Simulation summary

According to LDA, CuHgSe2O6 in P2_1/c has a local spin moment on Cu of 0.57 Bohr magnetons.

At the MS2 level, tolbachite (CuCl2) in C2/m shows a local spin moment on Cu of 0.61 Bohr magnetons. In the lab, CuCl2 (C2/m) shows an ordered moment of 0.5 μB (for Cu, at 2 K, by neutron diffraction, on a powder).

At the PBE0 level, CuSO4·5H2O in P-1 shows a local spin moment on Cu of 0.82 Bohr magnetons.

According to HSEsol, YBCO (Ba2YCu3O7) has a local spin moment on Cu of 0.64 Bohr magnetons.

According to revPBE, triclinic CuWO4 in P-1 (remark: it relaxed far from the starting structure) has a local spin moment on Cu of 0.57 Bohr magnetons. In the lab, it shows an ordered moment of 0.67 μB (triclinic cuproscheelite, for Cu).

According to BEEF-vdW, CuCd(SeO3)2 in P21/c has a local spin moment on Cu of 0.59 Bohr magnetons.

According to optB88-vdW, Cu2O(SO4) in C2/m has a local spin moment on Cu of 0.50 Bohr magnetons. When it is measured, the ordered moment is 0.86 μB (monoclinic dolerophanite, for Cu, 1.5 K, neutron powder diffraction).

At the r2SCANh level, T′-CuNd2O4 (remark: 4f moments left out) shows a local spin moment on Cu of 0.61 Bohr magnetons. Measurements on it find an ordered moment of 0.46 μB (for Cu, 80 K, neutron powder diffraction).

According to AM05, Cu4O3 in I41/amd has a local spin moment on Cu of 0.24 Bohr magnetons. When it is measured, the ordered moment is 0.46 μB (single crystal, for Cu, single-crystal neutron diffraction).

At the vdW-DF2 level, CuSiO3·H2O in R-3 shows a local spin moment on Cu of 0.61 Bohr magnetons.

At the r2SCAN+D3 level, CuCa2O3 in Immm shows a local spin moment on Cu of 0.48 Bohr magnetons. Measurements on it find an ordered moment of 0.09 μB (quasi one-dimensional corner-sharing Cu-O chain structure, single crystal, for Cu, zero-field muon spin relaxation).

At the AM05 level, haydeeite (Cu3MgO6H6Cl2) shows a local spin moment on Cu of 0.59 Bohr magnetons.